First-principles data

formula & space group & system & functional & remark & highest zone-center phonon [cm-1] & experimental value \\
\hline
PtRhIr2 & I4/mmm & - & GGA-PBEsol & without LO-TO splitting & 209 & - \\
GaScYN3 & P3m1 & - & PET-OMAD-S (machine-learned potential) & without LO-TO splitting & 627 & - \\
Cu2Pt & Fd-3m & - & PET-OMAD-S (machine-learned potential) & without LO-TO splitting & 394 & - \\
cubic gallium(III) phosphide & - & under an applied pressure of 1 GPa & GGA-PBEsol & without LO-TO splitting & 362 & GaP (zinc blende, F-43m) at ambient pressure: highest zone-centre phonon 367 cm⁻¹ (Raman spectroscopy) \\
InNa & Fd-3m & (001) biaxial strain, ε = -1.2% & MACE-MPA-0 (machine-learned potential) & without LO-TO splitting & 163 & - \\
wurtzite boron nitride & - & - & GGA-PBEsol & without LO-TO splitting & 1117 & BN (hexagonal layered (h-BN), P63/mmc): highest zone-centre phonon 1365 cm⁻¹ (powder, Raman spectroscopy) \\
ordered AlP0.5Sb0.5 & P3m1 & (0001) biaxial strain, ε = -1.5% & GGA-PBEsol & without LO-TO splitting & 418 & - \\
MgAg2Sc & Fm-3m & - & PET-OMAD-S (machine-learned potential) & without LO-TO splitting & 240 & - \\